First-principles data

compound, symmetry, case, method, remark, IP [eV], measured
InVC2, "R3m, rhombohedral", "(11-20) surface, 8.5 Å film", revPBE, -, 3.92, -
Bi3SbSe4Te2, -, sheet, DFT (PBE), -, 5.76, -
Ga2TeSe, "R3m, rhombohedral", "freestanding sheet, 3 layers", DFT-LDA, doubtful, 4.67, -
GaAl2P3, "P3m1, trigonal", "(11-20) surface, 3.9 Å film", revPBE, -, 5.70, -
θ-alumina, "C2/m, monoclinic", "(100) surface, 22.9 Å film", PBE+D3, -, 6.76, -
TiSiC2, "P3m1, trigonal", "(11-20) surface, 9.7 Å film", DFT-LDA, -, 4.55, -
PbCl2-type barium chloride, -, "(010) surface, 4.7 Å film", HSE06@PBE, -, 8.80, -
MgSnCS, "R3m, rhombohedral", "(11-20) surface, 5.7 Å film", HSE06 hybrid DFT, -, 3.81, -
sodium thioarsenate, "I-43m, cubic", "(001) surface, 17.5 Å film", DFT-LDA, -, 6.10, -
B2NP, "R3m, rhombohedral", "(11-20) surface, 10.1 Å film", rSCAN, -, 4.96, -
GaAlPAs, "P3m1, trigonal", "(11-20) surface, 9.8 Å film", DFT-LDA, -, 5.52, -
rutile hafnium oxide, "P42/mnm, tetragonal", "(100) surface, 7.3 Å film", HSE06@PBE, -, 8.79, -
IrSbS, Pmn21, "(100) surface, 7.7 Å film", DFT (PBE), -, 4.97, -
Zn2GeP2Cl2, "C2, monoclinic", "freestanding sheet, 1 layer", PBEsol+D3(BJ), doubtful, 4.94, -
SnPb2SeTe2, "P-3m1, trigonal", "(11-20) surface, 8.9 Å film", DFT (PBEsol), -, 4.60, -
HfTiO4, P21, "(001) surface, 15.2 Å film", DFT (PBEsol), -, 4.17, -
ZrSnS4, -, sheet, MS2, -, 6.93, -
scheelite-type NaO4I, "I41/a, tetragonal", "(001) surface, 11.4 Å film", r2SCAN meta-GGA, -, 8.68, -
Al2NP, "R3m, rhombohedral", "(11-20) surface, 8.7 Å film", HSE06 hybrid DFT, -, 5.50, -
Ge2SbAlSe5, "P3m1, trigonal", "freestanding sheet, 1 layer", rev-vdW-DF2, doubtful, 5.86, -
α-tin selenide, "Pnma, orthorhombic", "freestanding sheet, 3 layers", rev-vdW-DF2, -, 4.53, "SnSe (orthorhombic (GeS-type, Pnma)): ionisation energy 4.92 eV ((100) face, XPS secondary cut-off)"
tungsten disulfide, "P63/mmc, hexagonal", "freestanding sheet, 2 layers", DFT-LDA, -, 5.51, "WS2 (R3m): ionisation energy 5.74 eV (film, 1 layer)"
strontium subnitride, "R-3m, rhombohedral", "(11-20) surface, 7.7 Å film", DFT (PBE), -, 2.17, -
RbF, -, "(001) film, about 11 Å thick, with Ag for the outermost Rb", PBEsol+D3(BJ), -, 6.26, -
Ga2SeS, C2/m, "sheet, 2 layers", PBE+D3(BJ), -, 5.71, -
InTe, R3m, "sheet, 1 layer", vdW-DF-cx, -, 5.57, -
antifluorite Na2Se, Fm-3m, "(110) surface, 9.7 Å film", DFT (PBE), -, 4.60, -
anatase (titanium dioxide), -, "(110) surface, 6.7 Å film", DFT (PBEsol), -, 6.54, "TiO2 (anatase, I41/amd): ionisation energy 7.3 eV (valence band maximum relative to vacuum)"
Cd2ZnTe3, "Imm2, orthorhombic", "(010) surface, 13.5 Å film", DFT (PBEsol), -, 5.16, -
InAs, -, "(110) film, about 11 Å thick, with Sb for the outermost As", DFT-LDA, -, 4.57, -
CdSnO3, -, "(0001) film, about 15 Å thick (on the ordered crystal's own axes), with Zn for the outermost Cd", HSE06@PBE, -, 8.22, -
Mg2ZnO3, "Immm, orthorhombic", "(010) surface, 8.5 Å film", PBEsol+D3(BJ), -, 4.93, -